DFT results

At the mTASK level, CsLiHgF6 (P3m1, trigonal) (remark: doubtful: the average over energy may be far from the value at the Fermi level itself, and can even change the other way) shows a mean density of states in a window of roughly ±0.2 eV centred on E_F of 0.952 states/eV per atom.
At the r²SCAN level, BeCdGe2As4 (I-4, tetragonal) shows a heat of formation of -0.2 eV atom⁻¹.
At the PBEsol level, Ga2Se2Te (I4_1md, tetragonal) ((100)-plane biaxial strain: +1.5%) shows a calculated E_g^dir of 1.597 eV.
According to r²SCAN, aluminium nitride (F-43m, cubic) (remark: without LO-TO splitting) has a highest Γ-point phonon frequency of 664 1/cm. When AlN (F-43m) is measured, the highest zone-centre phonon is 646 cm⁻¹ (film, infrared spectroscopic ellipsometry).
According to r2SCAN+rVV10, rhombohedral graphite (carbon) (under 3 GPa) has a V/N of 8 Å3/atom. Experiment gives C (R-3m) at ambient pressure a volume of 8.74 Å³/atom (diffraction).
At the PBEsol level, BaSeI (Immm, orthorhombic) (lattice fixed to that of BaTeI) shows a lowest zone-center optical phonon frequency (negative if imaginary) of 36.79 1/cm, an average ε_∞ of 4.150 and a long-wavelength refractive index n_∞ averaged over polarisation directions of 2.037.
According to vdW-DF-cx, MoRu4Al3 (P4/mmm) (remark: doubtful: it includes the strain energy of another functional's geometry) has a heat of formation of -0.5 eV atom⁻¹.
According to PBEsol, Zr2CrPt (Cmmm, orthorhombic) (remark: doubtful: it relaxed to a cell whose proportions differ from the given one's by over 8%) has a mean density of states in a window of roughly ±0.4 eV centred on E_F of 0.803 states/eV per atom, a spin polarization near the Fermi level of -18.55 % and a maximum spin magnetic moment on a single atom of 0.572 Bohr magnetons.
According to PET-MAD-S 1.6 (machine-learned potential), NaCl-type calcium monotelluride has a V/N of 33 Å3/atom. Measurements on CaTe (Fm-3m) find a volume of 31.93 Å³/atom (diffraction).
According to r2SCAN+rVV10, gamma′-tetracobalt nitride ((111)-plane biaxial strain: +1.5%) has a mean density of states in a window of roughly ±0.2 eV centred on E_F of 0.896 states/eV per atom, a spin polarization near the Fermi level of -77.76 %, a maximum spin magnetic moment on a single atom of 2.107 Bohr magnetons, a total energy per atom referenced to zero strain of 3.963 meV atom⁻¹ and an average in-plane stress (tensile positive) of 4.595 GPa. In the lab, Co4N (Pm-3m) shows an ordered moment of 1.43 μB (film, for Co, 300 K, XMCD).
According to HSE06+D3(BJ), ZrTiTe4Br4 (C2) has a V/N of 28 Å3/atom.
According to r2SCAN+rVV10, In7AlSb8 (R3m) has a calculated E_g^dir of 0.281 eV.
According to PET-MAD-S 1.6 (machine-learned potential), SrPt4Ag (F-43m, cubic) has a heat of formation of -0.5 eV atom⁻¹.
At the r²SCAN level, PdIn (Pm-3m) (+2.25% uniaxial strain along [111]) shows a lowest zone-center optical phonon frequency (negative if imaginary) of 120.2 1/cm.
At the GW (G₀W₀@PBEsol) level, ordered ZnSn0.5Si0.5O3 (R3, rhombohedral) shows a calculated band gap of 4.3 eV.
At the r²SCAN level, Mn2CoAl (F-43m, cubic) ([001] axis strained uniaxially by -0.5%) shows a net magnetic moment μ of 2.0 μ_B/atom. As measured, unstrained Mn2CoAl (inverse Heusler, F-43m) has a saturation moment per atom of 0.5 μB.